rhombohedral TiZrN2 (R-3m, rhombohedral), Zr_Ti^0 defect, 32-atom simulation cell by GGA-PBE -> density of states within about 0.4 eV of the Fermi energy 0.370 states/eV per atom
hexagonal WNbS4 (P-6m2, hexagonal), N_S defect (next to 3 W), 1 out of 16 by GFN1-xTB (tight binding) -> density of states within about 0.4 eV of the Fermi energy 0.572 states/eV per atom
orthorhombic CrB4 (Immm, orthorhombic) by GGA-PBE -> density of states within about 0.4 eV of the Fermi energy 0.132 states/eV per atom
WGeSi (C2/m), neutral W vacancy, 36-atom cell by r²SCAN -> density of states within about 0.4 eV of the Fermi energy 0.153 states/eV per atom
NiAs-type CrTe (P63/mmc), (11-20) surface, 8.1 Å film by GGA-PBEsol -> density of states within about 0.4 eV of the Fermi energy 0.637 states/eV per atom, spin polarization ratio near the Fermi energy 41.59 %, highest spin moment of any atom 3.510 Bohr magnetons
monoclinic Pt2S2SeTe (Pm, monoclinic), As_Te defect, doped with 25% arsenic by PBE+rVV10L -> density of states within about 0.4 eV of the Fermi energy 0.222 states/eV per atom
orthorhombic IrRhO4 (Pmn21, orthorhombic), N_O defect (next to 3 Rh), doped with 6.25% nitrogen by GGA-PBE -> density of states within about 0.4 eV of the Fermi energy 0.476 states/eV per atom
hexagonal NbTaN2 (P-6m2, hexagonal), F_N defect (next to 6 Nb), doped with 25% fluorine by GGA-PBEsol -> density of states within about 0.4 eV of the Fermi energy 0.352 states/eV per atom
monoclinic SnGe4 (Cm, monoclinic) by GGA-PBE -> density of states within about 0.4 eV of the Fermi energy 0.063 states/eV per atom
tetragonal Fe2Sr3O5Cl2 (I4/mmm, tetragonal) by r²SCAN (remark: not the ground state) -> density of states within about 0.4 eV of the Fermi energy 0.179 states/eV per atom, spin polarization ratio near the Fermi energy -47.61 %, highest spin moment of any atom 3.540 Bohr magnetons; vs experiment: ordered moment = 4.4 μB (for Fe, neutron powder diffraction at low temperature)
Ga4B2P5Sb (P3m1), neutral P-on-B antisite (site 2 of 2), 36-atom cell by rev-vdW-DF2 -> density of states within about 0.4 eV of the Fermi energy 0.134 states/eV per atom
rhombohedral GeSb2SeTe3 (R3m, rhombohedral) by GGA-PBE -> density of states within about 0.4 eV of the Fermi energy 0.351 states/eV per atom
monoclinic Ga7AsSb6 (Cm, monoclinic), S_Sb defect (site 3 of 6), 1 out of 18 by GGA-PBE (remark: doubtful) -> density of states within about 0.4 eV of the Fermi energy 0.092 states/eV per atom
rhombohedral SnSiGe2 (R3m, rhombohedral) by GGA-PBE -> density of states within about 0.4 eV of the Fermi energy 0.078 states/eV per atom
Bi3SbTa4Se16, atomically thin sheet by GGA-PBEsol -> density of states within about 0.4 eV of the Fermi energy 0.291 states/eV per atom, mixing enthalpy ΔH_mix with respect to SbTaSe4 and BiTaSe4 in the same 2D structure 0.358 meV per atom
trigonal Mo3VN4 (P-3m1, trigonal) by PW91 -> density of states within about 0.4 eV of the Fermi energy 0.441 states/eV per atom
cubic Nb2PbBaO6 (Fm-3m, cubic), Pb_Nb^0 defect, 30-atom simulation cell by GGA-PBEsol -> density of states within about 0.4 eV of the Fermi energy 0.207 states/eV per atom
monoclinic Nb2Ta4CN5 (Pm, monoclinic), Va_Nb^0 defect (6-fold site), 24-atom simulation cell by revPBE -> density of states within about 0.4 eV of the Fermi energy 0.275 states/eV per atom
cubic Rh4CuCoO8 (F-43m, cubic) by DFT-LDA (remark: doubtful) -> density of states within about 0.4 eV of the Fermi energy 0.523 states/eV per atom, spin polarization ratio near the Fermi energy -33.93 %
C49 HfSi2 (Cmcm) by GGA-PBEsol -> density of states within about 0.4 eV of the Fermi energy 0.245 states/eV per atom
rhombohedral NbTaC2 (R-3m, rhombohedral), Va_Nb^0 defect, 28-atom simulation cell by DFT-LDA -> density of states within about 0.4 eV of the Fermi energy 0.281 states/eV per atom
cubic Co2Zr (Fd-3m, cubic) by revPBE -> density of states within about 0.4 eV of the Fermi energy 1.193 states/eV per atom
triclinic Nb5TaC2N4 (P1, triclinic), Va_N^0 defect (site 3 of 4), 24-atom simulation cell by SCAN -> density of states within about 0.4 eV of the Fermi energy 0.332 states/eV per atom
monoclinic VHf2C3 (P2/m, monoclinic) by DFT-LDA -> density of states within about 0.4 eV of the Fermi energy 0.351 states/eV per atom